Computed values

compound, space group, method, result, measured
CoIn2TiO6, P-6m2, PET-OMat-S (machine-learned potential), elastic stiffness constant C44 61.46 GPa, -
HfPtSi, F-43m, DFT (LDA), elastic stiffness constant C44 88.99 GPa; VRH Poisson's ratio 0.325; longitudinal sound velocity v_l (polycrystalline) 4.768 km s⁻¹; shear sound speed (polycrystalline) 2.429 km s⁻¹; elastic Debye temperature θ_D 309.2 K, -
trigonal CdCu3S4, "P3m1, no. 156", PET-OMat-S (machine-learned potential), elastic stiffness constant C44 9.89 GPa, -
face-centered cubic Pt, -, DFT-PBEsol, elastic stiffness constant C44 80.48 GPa, "C44 73.4 GPa (single crystal, 300 K, inelastic X-ray scattering)"
hexagonal Ir6PbGe, "P-6m2, no. 187", SevenNet-l3i5 (machine-learned potential), elastic stiffness constant C44 3.97 GPa, -
trigonal PdNiCu2Sn4, "P-3m1, no. 164", SevenNet-l3i5 (machine-learned potential), elastic stiffness constant C44 36.26 GPa; VRH Poisson's ratio 0.414, -
tetragonal NaLiLu2O4, "I-4m2, no. 119", DFT-PBEsol, elastic stiffness constant C44 74.93 GPa, -
La2FeAlO6, R-3, MACE-MPA-0 (machine-learned potential), elastic stiffness constant C44 74.06 GPa, -
tetragonal ordered In0.5Ga0.5S, "P4/mmm, no. 123", MACE-MPA-0 (machine-learned potential), elastic stiffness constant C44 20.47 GPa; VRH Poisson's ratio 0.292; longitudinal sound velocity v_l (polycrystalline) 4.121 km s⁻¹; shear sound speed (polycrystalline) 2.234 km s⁻¹; elastic Debye temperature θ_D 268.8 K, -
tetragonal MgTe3, "P-421m, no. 113", PET-OMat-S (machine-learned potential), elastic stiffness constant C44 2.44 GPa; VRH Poisson's ratio 0.289, -
rhombohedral AlNbC2, "R-3m, no. 166", MACE-MPA-0 (machine-learned potential), elastic stiffness constant C44 57.46 GPa; VRH Poisson's ratio 0.335; longitudinal sound velocity v_l (polycrystalline) 8.190 km s⁻¹; shear sound speed (polycrystalline) 4.083 km s⁻¹; elastic Debye temperature θ_D 617.8 K, -
hexagonal HgS, "P63mc, no. 186", Stillinger-Weber (force field), elastic stiffness constant C44 21.88 GPa; VRH Poisson's ratio 0.342; longitudinal sound velocity v_l (polycrystalline) 3.622 km s⁻¹; shear sound speed (polycrystalline) 1.776 km s⁻¹; elastic Debye temperature θ_D 202.7 K, "HgS (cinnabar, P3121): longitudinal speed of sound 2.4 km/s, transverse speed of sound 1.27 km/s; HgS (phase not stated): Debye temperature 152 K (calorimetric, extrapolated to 0 K)"